We ran HSE06 on intermetallic VNb4 (R-3m, #166) and found that its calculated band gap is 0.00 eV.

When MgGa2O4 (magnesium gallate) (Cmcm, #63) (on the lattice of MgAl2O4) is calculated with r2SCAN+D4, the calculated band gap is 4.79 eV.

When SrAlSiP3 (P21) is calculated with r2SCANh, the calculated band gap is 2.45 eV.

When ordered Li3As0.5P0.5 (P-3m1, #164) (2 + 2 superlattice) is calculated with HSE06, the calculated band gap is 1.15 eV.

When Y2O2Te (yttrium oxytelluride) (I4/mmm, #139) (+0.8% biaxial strain in the (110) plane) is calculated with PBEsol, the calculated band gap is 0.99 eV.

When barium magnesium oxide (BaMgO2) (P4/mmm, #123) is calculated with TASK, the calculated band gap is 2.37 eV.

When Cd2SnO4 (Pbam) (+0.75% uniaxial strain along [001]) is calculated with HSE06, the calculated band gap is 2.04 eV.

When Ba4SSe3 (Cmmm) (+1.2% biaxial strain in the (100) plane) is calculated with B1WC, the calculated band gap is 2.91 eV.

We ran HSE06 on intermetallic YHfZn4 (P4/mmm, #123) (on the lattice of YHfCu4) and found that its calculated band gap is 0.00 eV.

When lanthanum hafnium nickel germanide (LaHfNi2Ge2) (P-3m1, #164) is calculated with HSE06, the calculated band gap is 0.00 eV.

When W2S3Se (P3m1) is calculated with revM11, the calculated band gap is 5.38 eV.

We ran PBEsol on Sr2SiO4 (strontium orthosilicate) (Fddd, #70) and found that its calculated band gap is 4.01 eV.

When intermetallic Ti5Cr (Cmmm, #65) is calculated with HSE12s, the calculated band gap is 0.00 eV.

We ran PBEsol on Sc2TiZnN (P4/mmm) and found that its calculated band gap is 0.00 eV.

When MgHg4STe4 (I-4m2, #119) (at 1.5 GPa) is calculated with HSE06, the calculated band gap is 0.58 eV.

When ordered Mg0.5Zn0.5O (P3m1, #156) (+2% biaxial strain in the (0001) plane, other dimensions held) is calculated with LDA, the calculated band gap is 1.52 eV. Experiment gives Mg0.5Zn0.5O (alloy, P63mc) a band gap of 4.5 eV (film).